DFT results

| Formula | Symmetry | Case | Theory | Remark | Highest zone-center phonon frequency [cm⁻¹] | experiment |
|---|---|---|---|---|---|---|
| TiLa2MgO6 | C2/m | - | r²SCAN+D3(BJ) | without LO-TO splitting | 738 | TiLa2MgO6 (P21/c): highest zone-centre phonon = 722.2 cm⁻¹ (powder, Raman) |
| Cd3ZnTe4 | Amm2 | -3% uniaxial strain along [100] | HSE06 hybrid DFT | without LO-TO splitting | 162 | - |
| AuS2Br | C2221 | - | HSE06+D3 | without LO-TO splitting | 659 | - |
| NiSn | P63/mmc | - | HSE06 hybrid DFT | without LO-TO splitting | 264 | - |
| hafnium digermanide | P6222 | - | GGA-PBEsol | without LO-TO splitting | 222 | - |
| CaAs2O6 | C2/m | - | r2SCAN meta-GGA | without LO-TO splitting | 979 | - |
| InGaAl2N4 | C2/m | - | MACE-MPA-0 (machine-learned potential) | without LO-TO splitting | 660 | - |
| Sr6S5Se | C2/m | +1.5% biaxial strain in the (001) plane | GGA-PBEsol | without LO-TO splitting | 230 | - |